A sheet of TaS2 was studied in GGA-PBE (remark: doubtful), where its average DOS within approximately ±0.4 eV of the Fermi level equals 0.619 states/eV per atom. the hafnium platinum telluride HfPtTe4 (space group C2/m) was studied in PBE+D3(BJ), where its ΔH_f equals -0.5 eV per atom. S1 Se1 Sn1 Zn1 (space group R3m) was studied in rev-vdW-DF2, where its bulk modulus B_0 equals 27 GPa. Within GGA-PBE, the (001) face of Ir-Pt compound IrPt4 (space group I4/m) (3.9 Å film) is found to have a work function Φ of 5.7 eV. The (111) face of Y-Sn compound YSn3 (space group Pm-3m) (5.3 Å film) was studied in r2SCAN+rVV10 (remark: doubtful), where its average DOS within approximately ±0.2 eV of the Fermi level equals 0.455 states/eV per atom. Within r2SCAN+rVV10, S1 Ta1 Te3 Zr1 (space group Pm) (remark: doubtful: it includes the strain energy of another functional's geometry) is found to have a ΔH_f of -0.9 eV per atom. Within MACE-MPA-0 (machine-learned potential), Al3Ga5As8 (space group Cm) is found to have a ΔH_f of -0.4 eV per atom. Within r2SCAN+D3(BJ), a N substitutional on O (site 3 of 3) in tantalum(V) oxide (Ta2O5) (space group Cmmm) (1 in 20) (remark: doubtful: it includes the strain energy of another functional's geometry) is found to have an energy of substitution of 4.7 eV. Within HSE, the (010) surface of MgGeP2 (space group Pna21) (4.1 Å film) is found to have a VBM depth below vacuum of 6.3 eV. Within HSE, the tungsten molybdenum selenide WMoSe4 (space group P-6m2) is found to have a theoretical largest eigenvalue gap in the neighborhood of the Fermi level of 1.279 eV and a theoretical energy gap between occupied and unoccupied states of 1.279 eV. When Mo0.5W0.5Se2 (monolayer, P63/mmc) is measured, the optical gap is 1.57 eV (monolayer, 300 K, photoluminescence). A neutral Ti-site vacancy (site 2 of 2) in titanium tantalum niobium carbide TiTaNbC3 (space group Pm) (24-atom cell) was studied in GGA-PBEsol, where its average DOS within approximately ±0.4 eV of the Fermi level equals 0.272 states/eV per atom. A neutral Ti interstitial in hafnium titanium sulfide Hf3TiS8 (space group P2/m) (24-atom cell) was studied in r2SCAN+D3(BJ), where its maximum change in position of a host atom equals 0.090 angstrom.